First-principles data

According to r2SCAN, BaPO3F in P21/c, no. 14 has an average volume per atom of 15.0 A^3/atom. At the r2SCAN+U level, CaCoF6 in R-3 shows an average volume per atom of 13.1 A^3/atom. According to r2SCAN, Li2PbO3 in C2/c has an average volume per atom of 10.7 A^3/atom. According to r2SCAN+rVV10, ordered Cd0.5Zn0.5Te in Cm, no. 8 has an average volume per atom of 31.3 A^3/atom. At the r2SCAN level, Sr3In(BO3)3 in R-3 shows an average volume per atom of 12.3 A^3/atom. At the r2SCAN+rVV10 level, InSbTe3 in P21/m shows an average volume per atom of 32.3 A^3/atom. At the r2SCAN level, Ba2MoO4 in I4/mmm shows an average volume per atom of 15.7 A^3/atom. According to r2SCAN+rVV10, SrTlPS4 in Pnma, no. 62 has an average volume per atom of 25.3 A^3/atom. In the lab, SrTlPS4 (Pnma) shows a volume of 25.50 Å³/atom (293 K, diffraction).